Q: What does DFT (PBEsol) give for Ge1 Hf1 Ni1 (Pnma, orthorhombic)?
A: The atomic volume is 14.9 A^3/atom.

Task: estimate the PET-MAD-S 1.6 (machine-learned potential) result for C1 N1 S2 Y4 (P2/m, monoclinic).
Answer: atomic volume 18.4 A^3/atom

Task: estimate the DFT (PBEsol) result for InAlAs2 (P3m1) (-1% biaxial strain in the (11-20) plane).
Answer: atomic volume 25.1 A^3/atom

As measured, NiTi (P21/m) at ambient pressure has a volume of 13.68 Å³/atom (diffraction).
Task: estimate the WC result for B2 NiTi (at 8 GPa).
Answer: atomic volume 12.6 A^3/atom

Q: What does rVV10 give for CS2 (P42/mnm) (at 4 GPa)?
A: The atomic volume is 20.3 A^3/atom.

Task: estimate the PET-OMat-S (machine-learned potential) result for Co3 Ru2 Si10 (R-3m, rhombohedral).
Answer: atomic volume 13.8 A^3/atom

Task: estimate the hybrid DFT (HSE06) result for TiNiAgAl (F-43m).
Answer: atomic volume 14.4 A^3/atom

Experiment gives unstrained Bi2O3 (P-421c) a volume of 16.88 Å³/atom (diffraction).
Q: What does PET-OMAD-S (machine-learned potential) give for Bi2O3 (P-421c) (-1% biaxial strain in the (001) plane)?
A: The atomic volume is 16.4 A^3/atom.